Computed values

Formula; Space group; System; Functional; Remark; Result; measured
Ga4Al2AsSb5; P1; neutral gallium antisite on the aluminum site (GaAl) (next to 4 Sb), supercell of 36 atoms; CAM-B3LYP+SOC; -; "computed largest eigenvalue gap in the neighborhood of the Fermi level 2.493 eV; computed electronic gap between occupied and empty levels 2.493 eV"; -
Al4B2As3Sb3; Cm; -; DFT (LDA); -; "computed largest eigenvalue gap in the neighborhood of the Fermi level 0.213 eV; computed electronic gap between occupied and empty levels 0.213 eV"; -
K2P3; Fmmm; arsenic on the phosphorus site (AsP) (8-fold site), 3.33% As doping; DFT-PBEsol; -; "computed largest eigenvalue gap in the neighborhood of the Fermi level 0.556 eV; computed electronic gap between occupied and empty levels 0.556 eV"; -
Ba2FeNbO6 (barium ferroniobate); Fm-3m; neutral niobium vacancy defect (VNb), supercell of 40 atoms; HISS; "not the ground state; doubtful: the run may have ended in a false, metastable or unconverged electronic or spin state"; "computed largest eigenvalue gap in the neighborhood of the Fermi level 2.187 eV; computed electronic gap between occupied and empty levels 0.000 eV; total spin moment ms of the cell 15 μB; largest atomic spin magnetic moment 4.150 μB"; -
Ca2Al2O5; Ima2; Ag substituting for Ca, 1 in 8; DFT (r2SCAN); -; "computed largest eigenvalue gap in the neighborhood of the Fermi level 3.372 eV; computed electronic gap between occupied and empty levels 0.604 eV"; -
ordered Cd0.625Zn0.375S0.875Se0.125; P3m1; iodine on the sulfur site (IS) (site 5 of 7), 1 in every 21 substituted; DFT (LDA); -; "computed largest eigenvalue gap in the neighborhood of the Fermi level 0.482 eV; computed electronic gap between occupied and empty levels 0.000 eV"; -
MgBeSe2; Cm; neutral selenium vacancy defect (VSe) (next to 1 Be), supercell of 48 atoms; DFT-PBEsol; -; "computed largest eigenvalue gap in the neighborhood of the Fermi level 1.868 eV; computed electronic gap between occupied and empty levels 1.868 eV"; -
B3N2P; C222; neutral phosphorus antisite on the boron site (PB) (next to 3 N and 1 P), supercell of 24 atoms; HISS; -; "computed largest eigenvalue gap in the neighborhood of the Fermi level 2.886 eV; computed electronic gap between occupied and empty levels 2.886 eV"; -
Cu3PS4; Pmn21; Pd substituting for Cu (site 1 of 2), 1 in 12; DSH; doubtful; computed largest eigenvalue gap in the neighborhood of the Fermi level 1.514 eV; -
zircon-type ScVO4; I41/amd; Li substituting for Sc, 1 in 6; r2SCAN+rVV10; -; "computed largest eigenvalue gap in the neighborhood of the Fermi level 2.986 eV; computed electronic gap between occupied and empty levels 0.000 eV"; undoped ScVO4 (I41/amd): optical gap 3.49 eV (77 K, lowest band of the luminescence excitation spectrum)
Hg2Zn4SeTe5; P3m1; neutral zinc antisite on the mercury site (ZnHg) (next to 3 Se and 1 Te), supercell of 48 atoms; hybrid DFT (HSE06); -; "computed largest eigenvalue gap in the neighborhood of the Fermi level 0.631 eV; computed electronic gap between occupied and empty levels 0.631 eV"; -
stannite Cu2HgGeS4; -; -; DFT (r2SCAN); -; "computed largest eigenvalue gap in the neighborhood of the Fermi level 0.309 eV; computed electronic gap between occupied and empty levels 0.309 eV"; Cu2HgGeS4 (high-temperature orthorhombic, Pmn21): band gap 1.6 eV
RbCdGeAs2; P-1; neutral As vacancy (site 4 of 4), 40-atom cell; DFT (r2SCAN); -; "computed largest eigenvalue gap in the neighborhood of the Fermi level 0.540 eV; computed electronic gap between occupied and empty levels 0.000 eV"; -
MnAlSi; I4mm; Ge substituting for Si, 1 in 16; hybrid DFT (HSE06); -; "computed largest eigenvalue gap in the neighborhood of the Fermi level 1.997 eV; computed electronic gap between occupied and empty levels 1.997 eV"; -
SnGe6Se3Te4; Cm; -; hybrid DFT (HSE06); -; "computed largest eigenvalue gap in the neighborhood of the Fermi level 0.716 eV; computed electronic gap between occupied and empty levels 0.716 eV"; -
ordered GeS0.4Se0.4Te0.2; Cm; neutral tellurium antisite on the selenium site (TeSe) (site 2 of 2), supercell of 30 atoms; hybrid DFT (HSE06); -; "computed largest eigenvalue gap in the neighborhood of the Fermi level 0.407 eV; computed electronic gap between occupied and empty levels 0.407 eV"; -
Li4RuH6; R-3c; neutral lithium vacancy defect (VLi) (8-fold site), supercell of 44 atoms; DD-r2SCANH; doubtful: the cell's symmetry or starting geometry may have kept it from a lower structure; "computed largest eigenvalue gap in the neighborhood of the Fermi level 2.252 eV; computed electronic gap between occupied and empty levels 1.242 eV; largest atomic spin magnetic moment 0.290 μB"; -
Ba3In2WO9; P-3m1; -; B3LYP; -; "computed largest eigenvalue gap in the neighborhood of the Fermi level 4.195 eV; computed electronic gap between occupied and empty levels 4.195 eV"; -
HSbS2; P-1; neutral antimony vacancy defect (VSb), supercell of 32 atoms; HSE06+D3(BJ); doubtful; computed largest eigenvalue gap in the neighborhood of the Fermi level 0.693 eV; -
orthorhombic beryllium silicon nitride; Pna2_1; copper on the silicon site (CuSi), 1 in every 8 substituted; hybrid DFT (HSE06); -; "computed largest eigenvalue gap in the neighborhood of the Fermi level 4.342 eV; computed electronic gap between occupied and empty levels 1.743 eV; total spin moment ms of the cell 3 μB; largest atomic spin magnetic moment 0.840 μB"; -
RaCdSbF; P4/nmm; neutral cadmium vacancy defect (VCd), supercell of 32 atoms; BEEF-vdW; -; "computed largest eigenvalue gap in the neighborhood of the Fermi level 0.501 eV; computed electronic gap between occupied and empty levels 0.000 eV"; -
Sr2Bi2O2Te3; C2/m; neutral O vacancy, 27-atom cell; evGW@r2SCAN; -; "computed largest eigenvalue gap in the neighborhood of the Fermi level 1.341 eV; computed electronic gap between occupied and empty levels 1.341 eV"; -
ZrPt3S3Se5; Pm; phosphorus on the sulfur site (PS) (next to 2 Pt and 1 Zr), 1 in every 6 substituted; HSE06+D3(BJ); -; "computed largest eigenvalue gap in the neighborhood of the Fermi level 0.285 eV; computed electronic gap between occupied and empty levels 0.000 eV"; -
Cd5ZnS3Te3; Cm; -; PBE0; -; "computed largest eigenvalue gap in the neighborhood of the Fermi level 2.128 eV; computed electronic gap between occupied and empty levels 2.128 eV"; -
cubic trihafnium tetranitride; -; yttrium on the hafnium site (YHf), 1 in every 12 substituted; LAK; -; "computed largest eigenvalue gap in the neighborhood of the Fermi level 1.704 eV; computed electronic gap between occupied and empty levels 0.000 eV"; undoped Hf3N4 (cubic (c-Hf3N4), I-43d): band gap 1.8 eV
ordered In0.625Ga0.375Te0.125Se0.875; P3m1; aluminum on the indium site (AlIn) (site 5 of 5), 1 in every 15 substituted; r2SCAN+D3(BJ); -; "computed largest eigenvalue gap in the neighborhood of the Fermi level 0.305 eV; computed electronic gap between occupied and empty levels 0.305 eV"; -
CaGeO3 wollastonite; P-1; Pb substituting for Ge (site 3 of 3), 1 in 6; DD-r2SCANH; -; "computed largest eigenvalue gap in the neighborhood of the Fermi level 5.982 eV; computed electronic gap between occupied and empty levels 5.982 eV"; -
SnZnSeTe; Cm; neutral zinc vacancy defect (VZn), supercell of 36 atoms; hybrid DFT (HSE06); -; "computed largest eigenvalue gap in the neighborhood of the Fermi level 0.966 eV; computed electronic gap between occupied and empty levels 0.966 eV"; -
Sc6WO12; R-3; Na substituting for Sc, 16.7% Na; SCAN; -; "computed largest eigenvalue gap in the neighborhood of the Fermi level 2.188 eV; computed electronic gap between occupied and empty levels 0.772 eV"; -
Sr6HfO8; Fm-3m; -; DFT (LDA); -; "computed largest eigenvalue gap in the neighborhood of the Fermi level 3.640 eV; computed electronic gap between occupied and empty levels 3.640 eV"; -
SrHfV2O8; P-1; neutral oxygen vacancy defect (Va_O) (site 2 of 3), supercell of 36 atoms; hybrid DFT (HSE06); doubtful: two programs disagree under PBEsol; "computed largest eigenvalue gap in the neighborhood of the Fermi level 2.522 eV; total spin moment ms of the cell 2 μB; largest atomic spin magnetic moment 1.327 μB"; -
Rb4IrO4; C2/m; neutral rubidium vacancy defect (VRb) (4-fold site), supercell of 36 atoms; hybrid DFT (HSE06); doubtful; computed largest eigenvalue gap in the neighborhood of the Fermi level 0.927 eV; -